{"formula": "ScTiNO2", "sg": "I212121", "xc": "AM05", "theoretical direct gap Eg,dir [eV]": 1.713}
{"formula": "RuCo2Ga", "sg": "Fm-3m", "xc": "LDA", "largest single-site spin moment (m_max) [Bohr magnetons]": 1.287}
{"formula": "As2 Li2 Mg1 Zn1", "sg": "P-4m2, tetragonal", "xc": "PET-OMat-S (machine-learned potential)", "atomic volume [Å3/atom]": 18.8}
{"formula": "B1 N1", "sg": "P-6m2, hexagonal", "case": "under uniaxial strain of +1.5% in the [0001] direction, other dimensions fixed", "xc": "vdW-DF-cx", "remark": "without LO-TO splitting", "maximum zone-center phonon frequency (no LO-TO splitting) [cm⁻¹]": 1386, "measured": "unstrained B1 N1 (hexagonal, AA' stacking, P63/mmc): highest zone-centre phonon = 1367 cm⁻¹ (infrared spectroscopy)"}
{"formula": "HfZr3Pd2", "sg": "P4mm", "case": "at 2 GPa", "xc": "PBEsol", "atomic volume [Å3/atom]": 19.0}
{"formula": "Hf6 In2 Mo3 Tl1", "sg": "Cmmm, orthorhombic", "xc": "LDA", "density of electronic states g(E) within roughly 0.4 eV on either side of the Fermi level [states/eV per atom]": 0.594}
{"formula": "Ca2Sn3As", "sg": "Cm", "xc": "r2SCAN", "density of electronic states g(E) within roughly 0.4 eV on either side of the Fermi level [states/eV per atom]": 0.384, "highest phonon frequency at q = 0 for the cell used in the calculation [cm⁻¹]": 213.4, "ΔH_mix relative to CaSn2 (Cmcm) and CaAs2 (Cmcm) [meV atom⁻¹]": -8.776}
{"formula": "Ag3 Mg2 Sr1", "sg": "P6/mmm, hexagonal", "xc": "PBEsol", "atomic volume [Å3/atom]": 22.1}
{"formula": "half-Heusler VCoSn", "xc": "HSE06", "me* [m0]": 1.28}
{"formula": "Al1 Mo3 W2", "sg": "P4/mmm, tetragonal", "xc": "PET-OMat-S (machine-learned potential)", "remark": "without LO-TO splitting", "maximum zone-center phonon frequency (no LO-TO splitting) [cm⁻¹]": 309}
{"formula": "Ge1 S1 Sn2 Te2", "sg": "P3m1, trigonal", "case": "at 8 GPa", "xc": "PET-MAD-S 1.6 (machine-learned potential)", "atomic volume [Å3/atom]": 24.5}
{"formula": "Br1 I7 O2 Te2", "sg": "P1, triclinic", "case": "fixed W2O2I7Br cell", "xc": "rVV10", "mean nearest-neighbor separation [Å]": 2.593, "avg. NN distance at the Te site (2 neighbors) [Å]": 2.133}
{"formula": "TiPtCoAl", "sg": "F-43m", "xc": "LDA", "remark": "not the ground state; doubtful", "heat of formation [eV per atom]": -0.78}
{"formula": "TaVN2", "sg": "Pmma", "xc": "mBEEF", "density of electronic states g(E) within roughly 0.2 eV on either side of the Fermi level [states/eV per atom]": 0.335}
{"formula": "Ag3 Na1 Se4 Sn1", "sg": "P-43m, cubic", "xc": "HISS", "theoretical energy band gap [eV]": 1.60}
{"formula": "Mg4HgS2Se3", "sg": "R3m", "xc": "HSE06", "heat of formation [eV per atom]": -1.24}